DFT results

With HSE12s, we obtain for LaAu₃Al₂ (P6/mmm, no. 191) a volume of 20 Å³/atom.
With HSE, we obtain for Sr₂Au₂Bi (Immm, no. 71) a volume of 29 Å³/atom.
With PET-MAD-S 1.6 (machine-learned potential), we obtain for MgInSnSb (P4mm, no. 99) (-1.5% strain applied along the [001] axis) a volume of 25 Å³/atom.
With r²SCAN, we obtain for Rb₂TiClBr₅ (I4mm, no. 107) a volume of 32 Å³/atom.
With MACE-MPA-0 (machine-learned potential), we obtain for Mn₃Fe₄Co (P2/m, no. 10) (under 15 GPa) a volume of 10 Å³/atom.
With GGA-PBEsol, we obtain for KZn₂BO₃F₂ (R32, no. 155) (remark: doubtful) a volume of 16 Å³/atom.
Calculations on Sc₄In₃N₇ (I4/mmm, no. 139) (under 6 GPa) with r²SCAN yield a volume of 12 Å³/atom.
Calculations on Pb2NiF6 (P-3m1) with PBEsol+U yield a volume of 13 Å³/atom.
Calculations on AuCu (Pm3̄m, no. 221) ((001)-plane biaxial strain: +1.2%) with AM05 yield a volume of 14 Å³/atom. Measurements on unstrained AuCu (P4/mmm) find a volume of 14.39 Å³/atom (diffraction).
With r²SCAN, we obtain for WRu4NiAl2 (R-3m) a volume of 13 Å³/atom.
With r²SCAN, we obtain for Mg₄Zn₃O₇ (R3m, no. 160) a volume of 9 Å³/atom.
With WC, we obtain for SrTiH4 (R-3m) (at 2 GPa) a volume of 10 Å³/atom.
With GFN1-xTB (tight binding), we obtain for VPd₇ (I4/mmm, no. 139) ((110)-plane biaxial strain: +1%) a volume of 15 Å³/atom.
With GGA-PBEsol, we obtain for Hg₂TeS (P1, no. 1) (+1.2% strain applied along the [100] axis) a volume of 27 Å³/atom.
Calculations on Mg2CdZnTe4 (Cm) with GGA-PBEsol yield a volume of 32 Å³/atom.
With MEAM (force field), we obtain for Pt₃Cu₄ (R3m, no. 160) ((0001)-plane biaxial strain: +1%) a volume of 14 Å³/atom.
Calculations on UAsTe (I4/mmm) with GGA-PBEsol yield a volume of 24 Å³/atom. Measurements on it find a volume of 24.79 Å³/atom (diffraction).
Calculations on Hg₄Zn₂SeTe₅ (Cm, no. 8) with GGA-PBEsol yield a volume of 31 Å³/atom.
Calculations on Ca2TaO3 (Immm) (at 12 GPa) with mBEEF yield a volume of 12 Å³/atom.
Calculations on SrCa₇Ni₄ (P1, no. 1) ((100)-plane biaxial strain: +4.5%) with GGA-PBEsol yield a volume of 30 Å³/atom.
With r²SCAN, we obtain for Cr₈Co (I4/mmm, no. 139) ((001)-plane biaxial strain: +1.5%) (remark: doubtful) a volume of 12 Å³/atom.
With GGA-PBEsol, we obtain for Cd₄S₂SeTe (I4̄2m, no. 121) a volume of 28 Å³/atom.
With r²SCAN, we obtain for PtCo₂Ge₄ (R3̄m, no. 166) a volume of 15 Å³/atom.
With GGA-PBEsol, we obtain for Ti₈AgPdZn₂ (I4/mmm, no. 139) (+1% strain applied along the [001] axis) a volume of 16 Å³/atom.
With GGA-PBEsol, we obtain for TiCu₂Al (Fm3̄m, no. 225) a volume of 13 Å³/atom. When TiCu2Al (Fm-3m) is measured, the volume is 13.66 Å³/atom (diffraction).
Calculations on tetragonal CsAuBr3 perovskite (I4/mmm) (-2.4% biaxial strain in the (001) plane) with revTPSS yield a volume of 34 Å³/atom.
With r²SCAN, we obtain for RuNi3Al4 (P4/mmm) a volume of 12 Å³/atom.
Calculations on MgY₂GaO (P4/mmm, no. 123) with r²SCAN yield a volume of 19 Å³/atom.
Calculations on InGa5AsSb5 (P3m1) (+1.2% uniaxial strain along [0001]) with r²SCAN yield a volume of 29 Å³/atom.
With r²SCAN, we obtain for SrScF₅ (Immm, no. 71) a volume of 18 Å³/atom.
With GGA-PBEsol, we obtain for YSc₅SiSe₃S₂ (Cm, no. 8) a volume of 20 Å³/atom.
Calculations on BAlPSb (P4̄m2, no. 115) with r²SCAN yield a volume of 19 Å³/atom.